First-principles data

[LDA] Sn2ZnO3 (No. 67): lowest optical phonon at the zone centre (negative if imaginary) = 27.48 cm⁻¹
[GW (G₀W₀@LDA)] zinc telluride (No. 181): computed band gap = 0.95 eV; vs measured: ZnTe (F-43m): band gap = 2.26 eV
[MACE-MPA-0 (machine-learned potential)] SnSi2GeS8 (No. 3) (remark: doubtful: it relaxed to a cell whose proportions differ from the given one's by over 8%; without LO-TO splitting): highest zone-center phonon frequency = 535 cm-1
[RPBE] MoTiN2 (P4/mmm): computed band gap = 0.00 eV
[PBEsol+D3(BJ)] tin disulfide, nanosheet: ionization energy = 6.65 eV
[AM05] TiTaCu6 (No. 25): computed band gap = 0.00 eV
[r2SCAN] LaLuAl2O6 (I-42m): computed band gap = 4.37 eV
[MACE-MPA-0+D3(BJ) (machine-learned potential)] Zn5C2Te (P-62m), -1% biaxial strain in the (0001) plane: volume = 16.4 Å³/atom
[PET-OMat-S (machine-learned potential)] Ga4PAs2Sb (Pmm2): elastic Debye temperature = 310.8 K
[PBEsol] Sr2HfTaO6 (No. 123): bulk modulus = 184 GPa
[LDA] germanium telluride, nanosheet: electron affinity = 3.66 eV
[GW (G₀W₀@PBEsol)] In3GaSe3S (No. 156), (0001)-plane biaxial strain: +1%: computed smallest direct gap = 0.835 eV
[PBE] NbNO (No. 109), 4 GPa: static dielectric constant = 66.7
[PBE] WCrN2 (No. 156) (remark: doubtful): density = 11.78 g/cm³, mean distance to the nearest neighbour = 2.092 Å, lattice constant a = 2.800 Å, lattice constant c = 10.95 Å, mean distance from the Cr site to its 6 nearest neighbours = 2.069 Å
[PET-OMat-S (machine-learned potential)] Ba3CaMn4O12 (No. 164) (remark: not the ground state): shear modulus (Hill average) = 64.31 GPa, Young's modulus (Hill average) = 161.6 GPa, elastic constant C11 = 205.2 GPa, elastic constant C12 = 70.55 GPa, elastic constant C13 = 46.73 GPa, elastic constant C33 = 258.1 GPa
[PBEsol] ordered Hf0.25Ti0.75O2 (No. 21) (remark: doubtful): hole mass (harmonic mean over directions) = 2.381 m_e
[PW91] AgHgO (No. 123), 2.5 GPa: volume = 17.2 Å³/atom
[GFN1-xTB (tight binding)] GaB3N3P (Pmm2), at 8 GPa: hole mass (harmonic mean over directions) = 0.619 m_e
[WC] Ba2LaTaO6 (No. 25): volume = 17.8 Å³/atom
[PBE+D3(BJ)] Sb2Se2Te (No. 160), (0001) in-plane biaxial strain of +2%, no out-of-plane cell relaxation: energy relative to the unstrained cell = 7.454 meV/atom, mean in-plane stress, positive in tension = 2.092 GPa
[GFN1-xTB (tight binding)] ordered Si2.5Ge0.5N4 (No. 6), (001)-plane biaxial strain: +0.75%: mean electron effective mass = 0.92 m_e
[r2SCAN] CdHgTe2 (P3m1): volume = 35.5 Å³/atom
[PBEsol] Ag2NiSn (No. 216), keeping the Cu2NiSn lattice: net magnetic moment = 0.00 μB/atom
[PBE0@PBE] ordered Ga0.5Al0.5As (No. 156), 2 GPa: computed band gap = 2.41 eV